First-principles data

| crystal | space group | case | experimental value | functional | remark | result |
|---|---|---|---|---|---|---|
| Ga2STe2 | #9 | - | - | WC | - | hole mass (harmonic mean over directions) 0.405 m_e |
| ordered Ge0.5Si0.5O2 | #109 | -2% [110] uniaxial strain | - | PET-OMat-S+D3(BJ) (machine-learned potential) | - | energy relative to the unstrained cell 2.368 meV/atom; uniaxial stress, positive in tension -4.672 GPa |
| V2S3Se | Pm | - | - | LDA | doubtful: it includes the strain energy of another functional's geometry | energy of formation -1.02 eV per atom |
| TaNb3CN3 | #156 | - | - | r2SCAN | - | density of states within about 0.2 eV of the Fermi level 0.303 states/eV per atom |
| Ga3PAsSb | #20 | - | - | optB88-vdW | doubtful: the gap is so narrow that the bands may be crossed or inverted | calculated band gap 0.08 eV |
| Hf2CS | #160 | - | - | SevenNet-l3i5 (machine-learned potential) | - | volume 15.1 Å³ per atom |
| GeS2 | #43 | under +4.5% shear between [001] and [010] | - | PBEsol | without LO-TO splitting | top optical phonon 428 cm⁻¹ |
| YRh3Ga2 | #191 | - | - | PBEsol+DMFT | - | largest lasting moment of a d shell in the paramagnet 0.047 μB; largest instantaneous moment of a d shell 1.182 μB; mass enhancement of the quasiparticles 1.086 |
| ordered HgSe0.2Te0.8 | #160 | - | HgSe0.2Te0.8 (alloy, zincblende, F-43m): thermal conductivity = 0.66 W/(m K) (polycrystal, 293 K, lattice part) | PBEsol | - | lowest optical phonon at the zone centre (negative if imaginary) 15.86 cm⁻¹; mean lattice thermal conductivity at 300 K 1.381 W/(m K); lattice thermal conductivity across the c axis at 300 K 1.463 W/(m K); mean lattice thermal conductivity at 300 K with a single isotope of each element 1.384 W/(m K) |
| Sr2AuP | #225 | - | - | r2SCAN | - | hole mass (harmonic mean over directions) 0.187 m_e |
| Cs2RbI3 | P-3m1 | on the lattice of Cs2RbBr3 | - | HSE06 | - | calculated smallest direct gap 5.256 eV |
| BeO | F-43m | at 2 GPa | BeO (P63mc) at ambient pressure: band gap = 10.6 eV | HSE06 | - | calculated band gap 8.74 eV |
| ordered In0.8Ga0.2As | #82 | in the In4GaP5 lattice | In0.8Ga0.2As (alloy, F-43m): band gap = 0.51 eV (film, 300 K, direct, epitaxial single crystal on (100) GaAs, n = 1e17 to 1e18 cm-3, electroreflectance) | r2SCAN+SOC | - | calculated smallest direct gap 0.731 eV |
| PtCd5 | Cmmm | - | - | PBEsol | - | volume 18.8 Å³ per atom |
| CaPb2SnTe4 | P4/mmm | - | - | MACE-MPA-0 (machine-learned potential) | - | bulk modulus 38 GPa |
| NbFe2In | Fm-3m | +2% biaxial strain in the (110) plane | - | HSE06 | - | density 9.236 g/cm³; mean distance to the nearest neighbour 2.621 Å; shortest distance from Nb to its first shell of neighbours 2.618 Å; longest distance from Nb to its first shell of neighbours 2.687 Å; strain normal to the (110) plane -1.189 % |
| Zn2SiO4 phase II | - | - | Zn2SiO4 (R-3): volume = 12.46 Å³/atom (diffraction) | r2SCAN | - | volume 11.4 Å³ per atom |
| InAlO3 | #221 | - | - | LDA | - | lowest optical phonon at the zone centre (negative if imaginary) -298.8 cm⁻¹ |
| Cr2TiNbHf2N6 | #5 | - | - | PET-OMat-S (machine-learned potential) | - | energy of formation -1.19 eV per atom |
| MgSnZn2Te4 | #82 | - | - | BEEF-vdW | - | energy of formation -0.43 eV per atom |
| ordered BeGeP1.5Sb0.5 | #5 | - | - | LAK | - | mean electron mass 0.36 electron masses |
| Mg2HfO4 | C2/m | - | - | PBEsol | without LO-TO splitting | top optical phonon 725 cm⁻¹ |
| In4AsBi3 | P-43m | - | - | SevenNet-0 (machine-learned potential) | - | shear modulus (Hill average) 9.85 GPa; Young's modulus (Hill average) 26.90 GPa; elastic constant C11 43.93 GPa; elastic constant C12 28.05 GPa; elastic constant C44 11.38 GPa; Poisson's ratio (Hill average) 0.365 |
| W2CuGa | #47 | - | - | optPBE-vdW | without LO-TO splitting | top optical phonon 227 cm⁻¹ |
| Cs4H3F | #139 | - | - | HSE06 | - | energy of formation -0.81 eV per atom |
| WMo3Se4Te4 | P3m1 | - | - | LDA | - | calculated smallest direct gap 0.544 eV |
| NiCo2SiGe | P-6m2 | at 12 GPa | - | revTPSS | - | density of states within about 0.2 eV of the Fermi level 0.816 states/eV per atom |
| LaScF6 | #225 | - | - | HSE06 | - | energy of formation -4.25 eV per atom |
| phi-AgIn2 | #140 | - | - | PBEsol | - | resistivity from phonons at 300 K (in the basal plane) 9.484 μΩ cm; resistivity from phonons at 300 K (along c) 10.68 μΩ cm; electron-phonon coupling constant λ 0.600; electrons' mean free path at 300 K 10.32 nm |
| Ca2OTe | #129 | - | - | r2SCAN | - | density 4.025 g/cm³; mean distance to the nearest neighbour 2.512 Å; lattice constant a 4.517 Å; lattice constant c 9.050 Å; mean distance from the Ca site to its first shell of neighbours 2.341 Å |
| SnSe | #156 | -2.4% (0001) biaxial strain | - | r2SCAN+rVV10 | without LO-TO splitting | top optical phonon 217 cm⁻¹ |
| ordered Hf0.5Zr0.5TaGe | #107 | - | - | PET-OMAD-S (machine-learned potential) | - | elastic constant C44 59.37 GPa; Poisson's ratio (Hill average) 0.364 |